First-principles data

Task: estimate the TASK result for mercury substituting for thallium (HgTl) in NbTl₃S₄ [I4̄3m, #217] (8.33% Hg).
Answer: computed largest eigenvalue gap in the neighborhood of the Fermi level 1.487 eV and computed energy gap between occupied and unoccupied states 0.592 eV
As measured, undoped NbTl3S4 (I-43m) has an optical gap of 2.5 eV (optical transmittance edge).

Q: What does GAM give for lanthanum disulfide (LaS₂) [Pnma, #62]?
A: The computed largest eigenvalue gap in the neighborhood of the Fermi level is 1.006 eV and the computed energy gap between occupied and unoccupied states is 1.006 eV.

Q: What does ωB97X give for zinc substituting for tin (ZnSn) in orthorhombic cadmium orthostannate (1 in 4) (remark: doubtful: the run may have ended in a false, metastable or unconverged electronic or spin state)?
A: The computed largest eigenvalue gap in the neighborhood of the Fermi level is 1.019 eV and the computed energy gap between occupied and unoccupied states is 0.000 eV.

Q: What does HSE06 hybrid DFT give for potassium substituting for calcium (KCa) in quicklime (CaO) (1 in 16)?
A: The computed largest eigenvalue gap in the neighborhood of the Fermi level is 5.120 eV, the computed energy gap between occupied and unoccupied states is 0.000 eV, the total spin moment ms of the cell is 0.999 μB and the largest local spin magnetic moment μ_spin is 0.129 μB.
Measurements on undoped CaO (Fm-3m) find a band gap of 7.0 eV.

Task: estimate the HSE06 hybrid DFT result for arsenic substituting for tellurium (AsTe) (next to 1 Ag, 1 Cu and 2 In) in In₄CuAg₃Te₈ [P4̄, #81] (1 in 16).
Answer: computed largest eigenvalue gap in the neighborhood of the Fermi level 0.807 eV and computed energy gap between occupied and unoccupied states 0.000 eV

Q: What does HSE06 hybrid DFT give for MnPbMg₂O₆ [R3, #146]?
A: The computed largest eigenvalue gap in the neighborhood of the Fermi level is 2.749 eV, the computed energy gap between occupied and unoccupied states is 2.749 eV and the largest local spin magnetic moment μ_spin is 2.796 μB.

Task: estimate the r2SCAN meta-GGA result for SnAgBaNaS₄ [I4̄, #82].
Answer: computed largest eigenvalue gap in the neighborhood of the Fermi level 1.641 eV and computed energy gap between occupied and unoccupied states 1.641 eV

Q: What does r2SCAN0 give for a neutral cesium antisite on the rubidium site (CsRb) in AuRbCsP [Ama2, #40] (32-atom cell)?
A: The computed largest eigenvalue gap in the neighborhood of the Fermi level is 2.393 eV and the computed energy gap between occupied and unoccupied states is 2.393 eV.

Q: What does GFN1-xTB (tight binding) give for B₅N₃As₂ [Cm, #8]?
A: The computed largest eigenvalue gap in the neighborhood of the Fermi level is 1.834 eV and the computed energy gap between occupied and unoccupied states is 1.834 eV.

Task: estimate the r2SCAN meta-GGA result for bismuth substituting for molybdenum (BiMo) in wolframite-type nickel molybdate (1 in 8) (remark: not the ground state).
Answer: computed largest eigenvalue gap in the neighborhood of the Fermi level 0.976 eV and computed energy gap between occupied and unoccupied states 0.000 eV
Experimentally, undoped NiMoO4 (P2/c) has a band gap of 1.7 eV (polycrystal, 295 K, optical reflectance edge).

Q: What does r2SCAN meta-GGA give for LuSeO₃F [P2₁/m, #11]?
A: The computed largest eigenvalue gap in the neighborhood of the Fermi level is 4.344 eV and the computed energy gap between occupied and unoccupied states is 4.344 eV.

Task: estimate the DD-PBE0 result for ZnSr₂O₃ [Immm, #71].
Answer: computed largest eigenvalue gap in the neighborhood of the Fermi level 3.112 eV and computed energy gap between occupied and unoccupied states 3.112 eV

Q: What does vdW-DF2 give for Mn substituting for In in wurtzite InP [P63mc] (1 in 18)?
A: The computed largest eigenvalue gap in the neighborhood of the Fermi level is 0.434 eV and the computed energy gap between occupied and unoccupied states is 0.000 eV.
In experiments on InP (P63mc), the band gap is 1.42 eV (nanostructure, 300 K, photoluminescence).

Task: estimate the r2SCAN meta-GGA result for RbMgIrCl6 [P312].
Answer: computed largest eigenvalue gap in the neighborhood of the Fermi level 2.607 eV and computed energy gap between occupied and unoccupied states 2.607 eV

Task: estimate the B3PW91 result for ordered Mg₁.₅Zn₀.₅GeO₄ [R3̄m, #166].
Answer: computed largest eigenvalue gap in the neighborhood of the Fermi level 4.612 eV and computed energy gap between occupied and unoccupied states 4.612 eV

Q: What does N12 give for neutral argon in an interstitial position (Arᵢ) in MgH₄O₂Br₂ [C2/m, #12] (27-atom cell)?
A: The computed largest eigenvalue gap in the neighborhood of the Fermi level is 4.791 eV and the computed energy gap between occupied and unoccupied states is 4.791 eV.

Task: estimate the rSCAN result for a neutral H interstitial in Al2PAs [P1] (32-atom cell) (remark: doubtful: the moment doesn't fit the electron count, so bands are partly filled on this k-mesh).
Answer: computed largest eigenvalue gap in the neighborhood of the Fermi level 1.062 eV and computed energy gap between occupied and unoccupied states 0.000 eV

Q: What does PBEsol0 give for arsenic substituting for selenium (AsSe) in Ag₂BeGeSe₄ [I4̄, #82] (1 in 16) (remark: doubtful)?
A: The computed largest eigenvalue gap in the neighborhood of the Fermi level is 1.322 eV.

Q: What does HSE06 hybrid DFT give for a neutral Al vacancy (site 1 of 2) in Al3B2As5 [I-4m2] (50-atom cell) (remark: doubtful: the moment doesn't fit the electron count, so bands are partly filled on this k-mesh)?
A: The computed largest eigenvalue gap in the neighborhood of the Fermi level is 0.451 eV, the computed energy gap between occupied and unoccupied states is 0.000 eV, the total spin moment ms of the cell is 0.503 μB and the largest local spin magnetic moment μ_spin is 0.090 μB.

Q: What does HSE06 hybrid DFT give for a neutral lanthanum vacancy (VLa) (site 1 of 2) in TaLa₂NaO₆ [R3, #146] (30-atom cell) (remark: doubtful: the cell, or its vacuum, may be too small for this result)?
A: The computed largest eigenvalue gap in the neighborhood of the Fermi level is 2.869 eV, the computed energy gap between occupied and unoccupied states is 2.398 eV and the largest local spin magnetic moment μ_spin is 0.981 μB.

Task: estimate the SCAN+rVV10 result for a neutral P vacancy (site 3 of 4) in In5AlP6 [Pmm2] (24-atom cell) (remark: doubtful: the moment doesn't fit the electron count, so bands are partly filled on this k-mesh).
Answer: computed largest eigenvalue gap in the neighborhood of the Fermi level 0.306 eV and computed energy gap between occupied and unoccupied states 0.000 eV

Q: What does DFT (PBEsol) give for a neutral tin antisite on the silicon site (SnSi) in ordered Sn₀.₂₅Ge₀.₂₅Si₀.₅O₂ [P4̄, #81] (24-atom cell)?
A: The computed largest eigenvalue gap in the neighborhood of the Fermi level is 3.240 eV and the computed energy gap between occupied and unoccupied states is 3.240 eV.

Q: What does HSE06 hybrid DFT give for wolframite-type zinc molybdate?
A: The computed largest eigenvalue gap in the neighborhood of the Fermi level is 3.741 eV and the computed energy gap between occupied and unoccupied states is 3.741 eV.
When it is measured, the band gap is 3.17 eV (powder, diffuse reflectance).

Q: What does RS-DDH give for beryllium substituting for germanium (BeGe) in alpha-PbO2-type germania (1 in 16)?
A: The computed largest eigenvalue gap in the neighborhood of the Fermi level is 2.043 eV, the total spin moment ms of the cell is 2 μB and the largest local spin magnetic moment μ_spin is 0.477 μB.
In the lab, undoped GeO2 (rutile, P42/mnm) shows a band gap of 4.68 eV.

Q: What does DFT-LDA give for a neutral C vacancy in Cs2LiCoC6N6 [Fm-3m] (32-atom cell)?
A: The computed largest eigenvalue gap in the neighborhood of the Fermi level is 1.899 eV and the computed energy gap between occupied and unoccupied states is 1.899 eV.

Task: estimate the HSE06 hybrid DFT result for cadmium substituting for zinc (CdZn) in ZnPdF₆ [R3̄, #148] (1 in 4).
Answer: computed largest eigenvalue gap in the neighborhood of the Fermi level 3.663 eV and computed energy gap between occupied and unoccupied states 3.663 eV

Q: What does DD-RSH-CAM give for a neutral sulfur vacancy (VS) (site 2 of 2) in Cd₆S₅Se [P31m, #157] (36-atom cell)?
A: The computed largest eigenvalue gap in the neighborhood of the Fermi level is 2.887 eV and the computed energy gap between occupied and unoccupied states is 2.887 eV.

Task: estimate the HSE06 hybrid DFT result for Er substituting for Al (4-fold site) in θ-Al2O3 [C2/m] (1 in 24) (remark: doubtful).
Answer: computed largest eigenvalue gap in the neighborhood of the Fermi level 6.244 eV
Experiment gives undoped Al2O3 (θ, C2/m) a band gap of 7.4 eV.

Task: estimate the HSE06 hybrid DFT result for Zn8S4Se3Te [Pmm2].
Answer: computed largest eigenvalue gap in the neighborhood of the Fermi level 1.857 eV and computed energy gap between occupied and unoccupied states 1.857 eV

Task: estimate the HSE06 hybrid DFT result for Br substituting for S (site 3 of 3) in Cd5ZnS5Se [R3] (1 in 10).
Answer: computed largest eigenvalue gap in the neighborhood of the Fermi level 1.761 eV and computed energy gap between occupied and unoccupied states 0.000 eV

Q: What does DFT (PBEsol) give for Ga substituting for Cd in wurtzite CdTe [P63mc] (1 in 18)?
A: The computed largest eigenvalue gap in the neighborhood of the Fermi level is 0.506 eV and the computed energy gap between occupied and unoccupied states is 0.000 eV.
Experiment gives CdTe (P63mc) a band gap of 1.47 eV (film, UV-Vis absorption).

Task: estimate the r2SCAN+D3(BJ)-ATM result for neutral oxygen in an interstitial position (Oᵢ) in rubidium copper trichloride (RbCuCl₃) [I4/mmm, #139] (30-atom cell) (remark: doubtful: the cells may be in different spin or electronic states, so their differences needn't come from the stated change).
Answer: computed largest eigenvalue gap in the neighborhood of the Fermi level 2.507 eV and computed energy gap between occupied and unoccupied states 0.000 eV